According to PET-OMat-S (machine-learned potential), L12 MnNi3 (space group Pm-3m) (+2% uniaxial strain along [001]) (remark: without LO-TO splitting) has a highest zone-center phonon of 286 cm⁻¹. According to HSE, Hf4 P1 Zn1 (space group I422, tetragonal) has a density of states within about 0.2 eV of the Fermi level of 0.596 states/eV per atom. When Ca2SiO4 (P21/c) is measured, the bulk modulus is 103 GPa (powder). According to rigid-ion Morse (force field), dicalcium silicate (space group Fddd, orthorhombic) has a bulk modulus of 101 GPa. At the HISS level, Cu2 Pb1 Se4 Zn1 (space group I-4, tetragonal) (pressurized to 2 GPa) (remark: doubtful) shows a theoretical smallest direct gap of 0.586 eV. At the LDA level, Cd1 Te3 Zn2 (space group P3m1, trigonal) shows a theoretical smallest direct gap of 0.555 eV. At the PET-OMAD-S (machine-learned potential) level, In4AuSb5 (space group Imm2) shows a lowest optical phonon at the zone centre (negative if imaginary) of 22.12 cm⁻¹. According to r²SCAN, MgRh6Si4 (space group P-6m2) has a resistivity from phonons at 300 K (in the basal plane) of 27.07 μΩ cm, a resistivity from phonons at 300 K (along c) of 22.02 μΩ cm, an electron-phonon coupling constant λ of 0.264 and an electrons' mean free path at 300 K of 8.393 nm. According to HSE, Tl2SnPbS3 (space group Cm) has a theoretical band gap of 0.72 eV. According to GGA-PBEsol, ordered Ba<sub>0.25</sub>Ca<sub>0.75</sub>O (space group P4/mmm, tetragonal) has a lowest optical phonon at the zone centre (negative if imaginary) of -222.5 cm⁻¹, a mean electronic relative permittivity of 3.988 and a long-wavelength refractive index (mean over directions) of 1.997. According to HSE, Cu5 Rh1 (space group Cmmm, orthorhombic) has a density of states within about 0.2 eV of the Fermi level of 0.273 states/eV per atom, a shear modulus (Hill average) of 46.88 GPa, a Young's modulus (Hill average) of 127.3 GPa, a Poisson's ratio (Hill average) of 0.357, a longitudinal speed of sound in a polycrystal of 4.720 km/s and a transverse speed of sound in a polycrystal of 2.224 km/s. At the GGA-PBEsol level, Au4 Cd3 La2 Zn1 (space group C222, orthorhombic) shows a density of states within about 0.4 eV of the Fermi level of 0.513 states/eV per atom, a highest zone-centre vibration of the computed cell of 170.2 cm⁻¹ and an energy of mixing from LaAu2Zn2 and LaAu2Cd2 in the I4/mmm structure of 6.513 meV/atom. At the WC level, Ga2 Ge1 Mg1 (space group P4/mmm, tetragonal) (remark: without LO-TO splitting) shows a highest zone-center phonon of 221 cm⁻¹.